DFT results

orthorhombic Hg1 Pb2 Sn1 Te4 [Imm2] | DFT-PBEsol | formation energy: -0.25 eV per atom
hexagonal F1 H2 La1 [P6/mmm] | DFT (r2SCAN) (remark: without LO-TO splitting) | highest zone-center phonon: 1130 cm⁻¹
hexagonal Ir5 Th1 [P6/mmm] | DFT (r2SCAN) | lowest optical phonon at the zone centre (negative if imaginary): 10.00 cm⁻¹
trigonal ordered W0.5Mo0.5Se0.5Te1.5 [P3m1], +1% biaxial strain in the (0001) plane, other dimensions held | rSCAN | calculated band gap: 0.54 eV
monoclinic Ga3 Sn5 [C2/m], on the lattice of In5Ga3 | DFT (LDA) | density of states at the Fermi level: 0.469 states/eV per atom
rhombohedral Al1 Bi1 O3 [R3m] | PBE+D3(BJ) | electron effective mass: 0.31 electron masses
PbSnO3 [Amm2] | MACE-MPA-0 (machine-learned potential) (remark: without LO-TO splitting) | highest zone-center phonon: 590 cm⁻¹
orthorhombic ordered Ba0.5Sr0.5Hf0.5Zr0.5O3 [Pmmm], +0.5% uniaxial strain along [001] | DFT-PBE | calculated smallest direct gap: 3.564 eV
tetragonal Cs1 Mn2 P2 [I4/mmm], +1.6% biaxial strain in the (001) plane | DFT (LDA) | density of states within about 0.2 eV of the Fermi level: 0.651 states/eV per atom | spin polarisation near the Fermi level: -70.24 % | largest spin moment on one atom: 1.933 μB | energy relative to the unstrained cell: 4.512 meV/atom | mean in-plane stress, positive in tension: 1.989 GPa; vs expt.: Cs1 Mn2 P2 (I4/mmm): ordered moment 2.94 μB (for Mn, at 3.5 K, by neutron diffraction, on a powder)
Pb2F3Cl [R3m] | DFT-PBEsol | formation energy: -2.03 eV per atom
InP [R-3m] | rVV10 | calculated smallest direct gap: 0.284 eV; vs expt.: InP (F-43m): band gap 1.42 eV
hexagonal boron antimonide (BSb) [P6_3/mmc] | rev-vdW-DF2 | formation energy: 0.86 eV per atom
orthorhombic Co1 Lu1 Mn1 [Imma] | DFT-PBEsol (remark: not the ground state) | volume: 14.2 Å³ per atom
cristobalite-like boron phosphate, -1% uniaxial strain along [110] | DFT (r2SCAN) | electron effective mass: 0.56 electron masses
fluorite cadmium(II) fluoride | PET-OMat-S (machine-learned potential) | volume: 13.8 Å³ per atom; vs expt.: volume 13.03 Å³/atom (diffraction)
rhombohedral K1 O3 Rb1 Sn2 [R-3m], +1% biaxial strain in the (0001) plane, other dimensions held | DFT-PBE | energy relative to the unstrained cell: 1.346 meV/atom | mean in-plane stress, positive in tension: 0.881 GPa
cubic Cs1 Hg1 Mo1 S4 [F-43m] | DFT-PBEsol (remark: without LO-TO splitting) | highest zone-center phonon: 455 cm⁻¹
tetragonal ordered Ge0.5Si2.5N4 [I-4], at 12 GPa | GLLB-SC | calculated smallest direct gap: 6.364 eV
monoclinic ordered PtS0.5Se0.5Te [Pm] | rev-vdW-DF2 | shortest distance from S to its first shell of neighbours: 2.488 Å | longest distance from S to its first shell of neighbours: 2.512 Å
orthorhombic strontium zirconium oxide [Pnma] | HSE06@PBE | calculated band gap: 5.71 eV
tetragonal germanium (Ge) [P4_32_12] | DFT-PBE | bulk modulus: 52 GPa; vs expt.: bulk modulus 76 GPa (Ge-III, st12, pressure derivative fixed at 5, compression)
L10 iron platinum | DFT-PBE | density: 14.89 g/cm³ | mean distance to the nearest neighbour: 2.695 Å | lattice constant a: 2.726 Å | lattice constant c: 3.767 Å | mean distance from the Pt site to its 12 nearest neighbours: 2.705 Å; vs expt.: a = 2.719, c = 3.722 Å (CuAu type (L1_0), primitive tetragonal cell, c/a = 1.369); FePt (tetraferroplatinum, P4/mmm): density 15.07 g/cm³
rhombohedral ordered InGa0.5Al0.5S3 [R3] | DFT-PBEsol | volume: 19.7 Å³ per atom
rhombohedral Cr2 K1 O3 Rb1 [R-3m] | DFT-PBEsol | density of states within about 0.2 eV of the Fermi level: 0.769 states/eV per atom | spin polarisation near the Fermi level: 55.70 % | largest spin moment on one atom: 2.996 μB
hexagonal As1 I1 In1 Sc1 [P-6m2], at 1 GPa | r2SCAN+rVV10 | density of states within about 0.2 eV of the Fermi level: 0.505 states/eV per atom
MnPtNi6 [P4/mmm], at 20 GPa | DFT (LDA) | magnetic moment: 0.67 μB per atom
HfTiO4 [P4/mmm] | HSE03 | calculated band gap: 2.41 eV; vs expt.: HfTiO4 (orthorhombic, Pbcn): optical gap 3.42 eV (nanostructure, nanocrystalline sputtered film, allowed indirect transition, optical transmission)
monoclinic ordered W0.25Mo0.75S1.5Se0.5 [Cm], +4.5% biaxial strain in the (100) plane, other dimensions held | PBE+D3(BJ) | electron effective mass: 0.61 electron masses
Ge5SiN8 [I-4], -1.5% biaxial strain in the (001) plane | MACE-MPA-0+D3(BJ) (machine-learned potential) | energy relative to the unstrained cell: 3.907 meV/atom | mean in-plane stress, positive in tension: -3.646 GPa
rhombohedral Al2 Au3 Pd3 [R-3m] | rev-vdW-DF2 | density of states within about 0.2 eV of the Fermi level: 0.357 states/eV per atom
rhombohedral cadmium metastannate (CdSnO3) [R3c] | SevenNet-0 (machine-learned potential) | shear modulus (Hill average): 62.90 GPa | Young's modulus (Hill average): 165.3 GPa | energy relative to the R-3 structure: 27.02 meV/atom | Poisson's ratio (Hill average): 0.314 | longitudinal speed of sound in a polycrystal: 5.708 km/s | transverse speed of sound in a polycrystal: 2.973 km/s; vs expt.: CdSnO3 (perovskite structure, Pnma): longitudinal speed of sound 6.33 km/s (polycrystal), transverse speed of sound 3.38 km/s (polycrystal)
Sr3CrNiO6 [R-3c] | PBE+U | largest spin moment on one atom: 2.030 μB